First-principles data

Task: estimate the r²SCAN-L result for TiSiC2 (space group R3m) (at 1.5 GPa).
Answer: cell volume per atom 11.6 Å³/atom

Q: What does r²SCAN0 give for Ca3SeO6 (space group R-3)?
A: The calculated band gap is 6.05 eV.

Q: What does HSE06 give for In4NPAs2 (space group R3m) (+2% axial strain in the [1-100] direction)?
A: The cell volume per atom is 24.5 Å³/atom.

Q: What does LDA give for Tl2SeBr6 (space group I4/m)?
A: The calculated band gap is 1.45 eV.

Q: What does MS0 give for BiZn3Ca3Sb2H3 (space group R3)?
A: The formation energy per atom is -0.54 eV/atom.

Task: estimate the PBEsol result for SrLa2S2F4 (space group I4/mmm).
Answer: bulk modulus 93 GPa

Q: What does PBEsol give for Ga3Cd (space group P4/mmm)?
A: The electronic DOS in a window of about ±0.2 eV centered on the Fermi energy is 0.364 states/eV per atom, the Fermi-surface average of v_F is 13.45 10⁵ m/s, the G_VRH is 6.97 GPa, the Young's modulus (Voigt–Reuss–Hill average) is 20.11 GPa, the second-order elastic constant C11 is 66.19 GPa and the second-order elastic constant C12 is 55.68 GPa.

Task: estimate the PBEsol result for pyrochlore lanthanum zirconium oxide.
Answer: cell volume per atom 14.1 Å³/atom
In the lab, La2Zr2O7 (Fd-3m) shows a volume of 14.26 Å³/atom (diffraction).